Calculated properties

Cu2BeSiTe4 (I-4) by HSE06 hybrid DFT → calculated smallest direct gap 1.68 eV
BaSiF6 (barium fluosilicate) (R-3m, No. 166) by HSE06 hybrid DFT → calculated smallest direct gap 10.04 eV, bandgap calculated with spin–orbit coupling (SOC) 10.04 eV, D_calc 4.35 g/cc, E_hull (compound itself excluded from the hull) -121 meV/atom [expt.: density = 4.279 g/cm³ (288 K)]
Co (Im-3m) by r2SCAN meta-GGA → volume 11 Å³/atom [expt.: Co (Fm-3m): volume = 11.13 Å³/atom (291 K, diffraction)]
MgGeAs2 (magnesium germanium diarsenide) (I-42d, No. 122) by fully quasi-harmonic phonons in HSE06 (with r2SCAN's k-mesh correction) → α_V/3 (300 K, full QHA, HSE06) 5.2 ×10⁻⁶ K⁻¹
Ir2ZrIn (I4/mmm, No. 139) by r2SCAN meta-GGA → bulk modulus 211 GPa
dolomite-type MgSn(BO3)2(10-14) slab by r2SCAN+rVV10 → ionisation energy 7.2 eV
Ta3NbRu2 (Cmmm) by r2SCAN meta-GGA → E_form -0.4 eV atom⁻¹
TaFe2B2 (P4/mbm, No. 127) by r2SCAN meta-GGA → E_form -0.1 eV atom⁻¹
ZnWO4 (zinc tungsten oxide) (C2/m, No. 12) by r2SCAN meta-GGA → E_form -2.1 eV atom⁻¹ [expt.: ZnWO4 (P2/c): formation enthalpy = -1235 kJ/mol (298 K)]
chalcopyrite AgInS2 (I-42d) by the study of doping limits (r2SCAN+rVV10, against HSE06's band edges) → upper limit of the Fermi level under n-type doping, measured down from the CBM -0.08 eV, p-type pinning level E_pin − E_VBM 0.09 eV
In2SeS2 (I4_1/amd, No. 141) by the study of doping limits (r2SCAN, against HSE06's band edges) → p-type pinning level E_pin − E_VBM 0.47 eV, upper limit of the Fermi level under n-type doping, measured down from the CBM -0.50 eV
LiAlS2 (lithium aluminum disulfide) (I-42d, No. 122) by r2SCAN meta-GGA → rigidity modulus 25 GPa, elastic modulus (E) 63 GPa
Mg8B56C (Pmm2, No. 25), spin-unpolarized by r2SCAN meta-GGA → volume 8 Å³/atom
orthorhombic calcium bismuth tantalate by r2SCAN+rVV10 → E_form -2.7 eV atom⁻¹
CaIr2Ge2(001) slab (I4/mmm, No. 139) by r2SCAN meta-GGA → E_surf 1.0 J m⁻²
wurtzite ZnTe (P63mc) by DD-RSH-CAM with spin-orbit coupling → calculated E_g 2.4 eV [expt.: ZnTe (P63mc): band gap = 2.3 eV (nanostructure, micro-photoluminescence of single nanowires at room temperature)]
Ba3Ag4Sn4 (Immm, No. 71) by r2SCAN+rVV10 → rigidity modulus 20 GPa, elastic modulus (E) 53 GPa
ScRh2F9 (P321) by r2SCAN meta-GGA → particle elongation (Gibbs–Wulff construction) 1.2, equilibrium crystal shape (ECS) flatness 1, area-averaged γ of the equilibrium crystal shape (ECS) 0.82 J m⁻², energy of formation of a 5 nm nanocrystal -2.490 eV atom⁻¹, area fraction of {0001} facets in the Wulff shape 0.0 %
ZrTaS4 (P2/m, No. 10) by optB86b-vdW → net magnetic moment μ 0.0 μB per atom
Mg6NiO8 (Fm-3m), Ga on Ni's site by r2SCAN, against HSE06's band edges → acceptor ionisation energy (E_A − E_V) 1.22 eV, depth of the defect's deepest level from the nearer band edge 1.22 eV, defect emission peak energy 1.27 eV, classical carrier capture barrier ΔE_b 0.58 eV
CsNaSe(001) slab (P4/nmm, No. 129) by r2SCAN meta-GGA → E_surf 0.1 J m⁻²
Ca2Pd3Au4(001) slab (Fmmm, No. 69) by r2SCAN meta-GGA → E_surf 1.0 J m⁻²
In31NbS32 (Cm, No. 8) by r2SCAN meta-GGA (remark: the magnetic order is undecided) → maximum local magnetic moment 1.11 μB, net magnetization 0.01 T, FM stabilisation energy against the most favourable competing order 0.0 meV per magnetic atom
Be32AsSe31 (P-43m) by r2SCAN meta-GGA → calculated E_g 0.0 eV